First-principles data

SnRuGe (No. 216) / MS0 / calculated band gap 0.00 eV
LaAlTa2O8 (P2/m) / DFT (PBEsol) / lowest optical phonon at the zone centre (negative if imaginary) 28.40 cm⁻¹ / mean electronic relative permittivity 5.006 / long-wavelength refractive index (mean over directions) 2.237
Mg2PbGePAs3 (No. 1), in the Mg2SnPbPAs3 lattice / DFT (r2SCAN) / calculated smallest direct gap 0.552 eV
SnPS3 (R-3), -2% uniaxial strain along [11-20] / r2SCAN+rVV10 / volume 24.1 Å³ per atom [expt.: unstrained SnPS3 (P21/c): volume 22.66 Å³/atom (diffraction)]
TbFe2B2 (No. 139) / DFT (r2SCAN) (remark: doubtful: it relaxed to a cell whose proportions differ from the given one's by over 8%) / formation energy -0.31 eV per atom
beta-AgAlO2, +3% strain applied along the [001] axis / DFT (PBEsol) (remark: doubtful) / static dielectric constant 10.2
La3FeIn (No. 99) / PET-OMat-S (machine-learned potential) / formation energy -0.20 eV per atom
YZn2Si2 (No. 12) / DFT (PBEsol) / density of states within about 0.2 eV of the Fermi level 0.331 states/eV per atom / shear modulus (Hill average) 14.41 GPa / Young's modulus (Hill average) 41.17 GPa / Drude plasma energy (mean over directions) 5.825 eV / resistivity times mean free path, ρλ (mean over directions) 12.52 10⁻¹⁶ Ω m² / Poisson's ratio (Hill average) 0.429
LiAlSe2 (P-3m1) / PET-MAD-S 1.6 (machine-learned potential) (remark: without LO-TO splitting) / highest zone-center phonon frequency 423 cm⁻¹
YTiNi4Ga2 (P-6m2) / DFT (PBEsol) (remark: without LO-TO splitting) / highest zone-center phonon frequency 264 cm⁻¹
bcc Cu / TM / volume 11.4 Å³ per atom [expt.: Cu (Fm-3m): volume 11.50 Å³/atom (diffraction)]
ZrNi6P4 (No. 187) / SevenNet-l3i5 (machine-learned potential) / bulk modulus 206 GPa